Computed values

Task: estimate the r2SCAN result for Al₃GaO₄ (P1) (uniaxially strained by -2.4% along [001]).
Answer: atomic volume 14.7 Å3/atom

Task: estimate the r2SCAN result for InGa₂Al₃As₆ (P3m1) (+3% equibiaxial strain in (0001)).
Answer: atomic volume 24.9 Å3/atom

Task: estimate the r²SCAN-L result for Ti4WRu3 (I4/mmm).
Answer: atomic volume 14.9 Å3/atom

Task: estimate the HSE06 result for V₄Cu₂CN (P3̄m1).
Answer: atomic volume 11.2 Å3/atom

Q: What does r2SCAN give for GaAlN₂ (P4/nmm) (under 8 GPa pressure)?
A: The atomic volume is 8.6 Å3/atom.

Q: What does PET-OMAD-S (machine-learned potential) give for Ag₃Cu (P4/mmm)?
A: The atomic volume is 15.3 Å3/atom.

Q: What does LDA give for P2Te2O7 (C2/m)?
A: The atomic volume is 13.8 Å3/atom.

Q: What does r2SCAN give for Hg₅S₂Te₃ (Imm2) (remark: doubtful: two programs disagree under PBEsol)?
A: The atomic volume is 31.3 Å3/atom.

Q: What does MACE-MPA-0 (machine-learned potential) give for BaRh₂O₆ (P3̄1m)?
A: The atomic volume is 15.6 Å3/atom.

Task: estimate the SevenNet-l3i5 (machine-learned potential) result for HfZr2GeO8 (Cmm2).
Answer: atomic volume 12.2 Å3/atom

Task: estimate the HISS result for SnSe2 (Pa-3).
Answer: atomic volume 29.7 Å3/atom
When SnSe2 (P-3m1) is measured, the volume is 25.64 Å³/atom (diffraction).

Task: estimate the r2SCAN result for MgLaCd₂ (Fm3̄m).
Answer: atomic volume 25.6 Å3/atom

Q: What does r2SCAN give for CsCl-type iron monoaluminide?
A: The atomic volume is 11.6 Å3/atom.
In experiments on it, the volume is 12.32 Å³/atom (diffraction).

Q: What does LDA give for GeSbTe3 (R3m) (-1.6% uniaxial strain along [1-100])?
A: The atomic volume is 28.8 Å3/atom.

Q: What does PET-MAD-S 1.6 (machine-learned potential) give for GaAl₃P₂Sb₂ (P4̄m2)?
A: The atomic volume is 24.5 Å3/atom.

Task: estimate the mBEEF result for Lu2AgC (R-3m).
Answer: atomic volume 19.1 Å3/atom